Simulation summary

1. orthorhombic iron monoboride (Cmcm, No. 63), +2.25% shear deformation between [100] and [001]: LDA net spin moment 0.7 μB/atom [experiment: unstrained FeB (beta-FeB type, Pnma): saturation moment per atom = 0.55 μB (4 K, magnetometry)]